Calculated properties

* IrSi3 in P6_3mc: PBEsol average volume per atom 15.3 A^3/atom; vs experiment: volume = 13.57 Å³/atom (diffraction)
* chalcopyrite AlCuS2: HSE06 heat of formation -0.99 eV per atom